Task: estimate the r2SCAN result for trigonal MgBeCd4Se6 in P3m1 (at the lattice parameters of MgBeZn4Se6).
Answer: mean distance to the closest neighbouring atom 2.398 Å and Cd-site bond length averaged over the 4 nearest neighbours 2.496 Å

Task: estimate the r2SCAN result for orthorhombic LaScPtFeZn4 in Amm2.
Answer: formation energy from the elements -0.36 eV atom⁻¹

Q: What does r2SCAN give for monoclinic PtPd3P in C2/m (+1% (001) biaxial strain)?
A: The cell parameter a is 7.884 Å, the lattice parameter b is 7.947 Å, the unit-cell parameter c is 5.277 Å, the density ρ is 11.82 g cm⁻³, the mean distance to the closest neighbouring atom is 2.394 Å and the shortest Pt–neighbor distance in the first coordination shell is 2.393 Å.

Q: What does rev-vdW-DF2 give for rhombohedral TiSe2 (titanium diselenide) in R-3m?
A: The mean atomic volume is 21.8 Å³ per atom.
When TiSe2 (P-3m1) is measured, the volume is 21.60 Å³/atom (diffraction).

Q: What does PBEsol give for cubic BaFe4InO7 in F-43m (remark: not the ground state)?
A: The mean atomic volume is 13.1 Å³ per atom.

Q: What does PET-OMAD-S (machine-learned potential) give for rhombohedral ordered Hg0.25Cd0.75Se0.5Te0.5 in R3m?
A: The mean atomic volume is 31.2 Å³ per atom.

Task: estimate the HSE06 result for CuGa4MnSe8 in R3m (+4.5% biaxial strain in the (0001) plane, other dimensions held).
Answer: density of electronic states g(E) within roughly 0.4 eV on either side of the Fermi level 0.150 states/eV per atom, degree of spin polarisation around EF 88.45 %, maximum site-projected spin moment 4.399 μ_B, energy difference ΔE with respect to the unstrained lattice 40.21 meV atom⁻¹ and average in-plane normal stress (+ tensile, − compressive) 5.942 GPa

Task: estimate the r2SCAN result for rhombohedral IrYF6 in R-3 (remark: doubtful: it relaxed to a cell whose proportions differ from the given one's by over 8%; without LO-TO splitting).
Answer: highest optical phonon frequency at Γ 619 1/cm